First-principles data

formula & space group & system & lab value & theory & remark & result \\
\hline
antifluorite magnesium methanide & - & +2% [111] uniaxial strain & - & M06-HF & - & theoretical smallest direct gap 6.055 eV \\
ScSbSe₃ & P2₁/m & - & - & rVV10 & without LO-TO splitting & highest zone-center phonon frequency 246 cm-1 \\
beta-PbO & Pbcm & at 3 GPa & PbO (P4/nmm) at ambient pressure: smallest direct gap = 2.84 eV (300 K, optical absorption) & LDA & - & theoretical smallest direct gap 1.974 eV \\
MnV₅B₈ & C2 & (100) plane strained biaxially by -1.5% & - & PBEsol & - & volume 8.0 Å³/atom \\
KIrSe₂ & P3̄m1 & - & - & Hartree-Fock+SOC & - & elastic constant C33 92.26 GPa; elastic constant C44 26.61 GPa; Poisson's ratio (Hill average) 0.229; longitudinal speed of sound in a polycrystal 4.131 km/s; transverse speed of sound in a polycrystal 2.449 km/s; elastic Debye temperature 276.6 K \\
Pb₃SnS₂Se₂ & Pmm2 & - & - & PBEsol & - & formation energy -0.51 eV/atom \\
Fe₄IrGa₅ & P4/mmm & - & - & PBEsol & - & density of states within about 0.2 eV of the Fermi level 0.899 states/eV per atom; spin polarisation near the Fermi level -65.63 %; largest spin moment on one atom 0.835 μB; magnetocrystalline anisotropy (positive for an easy axis) 0.021 meV/atom; magnetocrystalline anisotropy per volume (positive for an easy axis) 0.281 MJ/m³; orbital moment of the most magnetic element 0.036 μB \\
InSnCrCl₆ & P3 & - & - & rVV10 & - & mean electron effective mass 1.69 m_e \\
Nb₂Rh₂GaBi & I4̄2d & - & - & HSE06 & - & elastic constant C13 128.8 GPa; elastic constant C33 247.3 GPa; elastic constant C44 74.25 GPa; Poisson's ratio (Hill average) 0.322; longitudinal speed of sound in a polycrystal 5.155 km/s; transverse speed of sound in a polycrystal 2.640 km/s \\
Zr₂Ni₇ & C2/m & - & - & r²SCAN & - & density of states within about 0.2 eV of the Fermi level 0.803 states/eV per atom \\
YCo₂B₂ & I4/mmm & - & - & PBEsol & - & formation energy -0.62 eV/atom \\
arsenic(II) sulfide & P3̄m1 & - & As4S4 (P21/c): formation enthalpy = -138.1 kJ/mol (298 K) & r2SCAN+D3(BJ) & - & formation energy -0.10 eV/atom \\
Cr2PtPdNi2 & P4/mmm & - & - & SCAN & not the ground state; doubtful & theoretical band gap 0.00 eV \\
CoPtPd₂Si₅ & P3m1 & +3% axial strain along [0001] at fixed cross-section & - & rev-vdW-DF2 & - & density of states within about 0.2 eV of the Fermi level 0.378 states/eV per atom \\
CaMg₂Ag₄ & I4/mmm & - & - & r²SCAN & - & volume 20.3 Å³/atom \\
Ti2N2BrI & Pmm2 & - & - & PET-OMAD-S+D3(BJ) (machine-learned potential) & - & bulk modulus 61 GPa \\
Tl₂CoSnTe₄ & I4̄2m & - & - & HSE06 & - & theoretical band gap 0.95 eV \\
SrPbSn₂O₆ & I4̄2m & (100) plane strained biaxially by +3% & - & MN15-L & - & mean electron effective mass 0.38 m_e \\
CsHgNO₃Cl₂ & P6₃/mmc & - & - & PBEsol & - & volume 21.7 Å³/atom \\
Zr₃SSe₅ & Cm & - & - & r2SCANh & - & theoretical smallest direct gap 1.359 eV \\
VFe₂Ni₅ & I4/mmm & - & - & PBEsol+DMFT & - & largest lasting moment of a d shell in the paramagnet 1.813 μB; largest instantaneous moment of a d shell 2.330 μB \\
RhC₆N₆H₃ & P3̄1m & - & - & r²SCAN & - & volume 13.6 Å³/atom \\
ZrTaRu₂ & P4/mmm & +2.4% axial strain along [100] at fixed cross-section & - & SCAN+rVV10 & - & density of states within about 0.2 eV of the Fermi level 0.886 states/eV per atom; mean Fermi velocity 3.208 10⁵ m/s; energy relative to the unstrained cell 13.34 meV/atom; uniaxial stress, positive in tension 8.987 GPa \\
VGa₄ & Im3̄m & - & - & PBEsol & - & density 5.800 g/cm³; mean distance to the nearest neighbour 2.484 Å; lattice constant a 5.737 Å; mean distance from the V site to its 8 nearest neighbours 2.484 Å \\